DFT results

[r²SCAN] CoCu2O3 [Pmmn]: calculated Eg = 0.80 eV [observed: CoCu2O3 (Pmmn): band gap 1.34 eV (nanostructure, diffuse reflectance)]